DFT results

sodium selenoantimonate (Na3SbSe4) (I-43m), on the lattice of Na3SbS4 by HSE06@PBE => calculated Eg (direct) 1.799 eV
La2GeBr2, two-dimensional crystal by HSE06@PBE => calculated Eg (direct) 0.896 eV
Ga2AlN3 (R3) by PBEsol => calculated Eg (direct) 2.570 eV [measured: Ga2AlN3 (alloy, P63mc): band gap 4.09 eV (film, photoluminescence peak)]
indium monosulfide (InS), two-dimensional crystal by PBEsol => calculated Eg (direct) 1.997 eV
ordered AgTa0.5Nb0.5O3 (R3) by HSE06 => calculated Eg (direct) 3.463 eV
SiGe (P-6m2) by GW (G₀W₀@PBE) => calculated Eg (direct) 0.780 eV
Sb2SSeI2, two-dimensional crystal by HSE06@PBE => calculated Eg (direct) 2.411 eV
ordered Sc0.5Al0.5N (P4/mmm), +1.6% biaxial strain in the (110) plane, other dimensions held by GW (G₀W₀@PBEsol) => calculated Eg (direct) 1.903 eV
Ga2AlAs3 (P3m1) by PBEsol => calculated Eg (direct) 0.868 eV
magnesium germanium nitride (MgGeN2) (P3m1), +1% biaxial strain in the (0001) plane, other dimensions held by mBJ => calculated Eg (direct) 1.054 eV [measured: MgGeN2 (Pna21): band gap 4.28 eV (film, optical transmittance)]
zinc-blende AlP (F-43m), +1.2% uniaxial strain along [110] by PBE => calculated Eg (direct) 2.977 eV [measured: unstrained AlP (zincblende, F-43m): smallest direct gap 3.63 eV (at zone centre, extrapolated to 0 K)]
PbTi2SnO6 (P4/mmm) by HSE06 => calculated Eg (direct) 2.325 eV
LiHP2O6 (R32) by PBE => calculated Eg (direct) 3.304 eV
Nb4SiSe4, two-dimensional crystal by PBE0@PBE (remark: doubtful: the step to a band edge, which was taken from another method's bands, may not hold here) => calculated Eg (direct) 0.817 eV
ScAl2InO6 (R3) by rSCAN => calculated Eg (direct) 4.174 eV
ordered Hf0.5Zr0.5O2 (Pc) by HSE06@PBE => calculated Eg (direct) 6.247 eV
TiSiO4 (Cmmm) by GW (G₀W₀@PBEsol) => calculated Eg (direct) 2.851 eV
ordered In0.375Ga0.625Te0.125Se0.875 (Cm) by HSE06@PBE => calculated Eg (direct) 1.097 eV
zinc blende indium phosphide (F-43m), -0.5% biaxial strain in the (001) plane by PBE => calculated Eg (direct) 0.442 eV [measured: unstrained InP (F-43m): band gap 1.35 eV (300 K)]
Ca3MgO4 (P4/mmm) by PBEsol => calculated Eg (direct) 3.749 eV
BaSrHf2O6 (Imm2), +2.25% shear strain between [100] and [010] by HSE06@PBE => calculated Eg (direct) 5.614 eV
sodalite-type magnesium oxide by HSE06@PBE => calculated Eg (direct) 4.447 eV [measured: MgO (Fm-3m): band gap 7.8 eV (direct)]
ScPb2BiO6 (Fm-3m) by PBEsol (remark: doubtful) => calculated Eg (direct) 1.997 eV
AuInCl4 (C2/m) by PBE+D3(BJ) => calculated Eg (direct) 0.973 eV